DFT results

| compound | space group | functional | remark | compression modulus [GPa] | experimental value |
|---|---|---|---|---|---|
| PbBiPO6 | P312 | SevenNet-0 (machine-learned potential) | - | 107 | - |
| spinel magnesium chromite | - | PET-OMat-S (machine-learned potential) | not the ground state | 167 | bulk modulus = 198.2 GPa (powder, synchrotron XRD in diamond-anvil cell to 10 GPa) |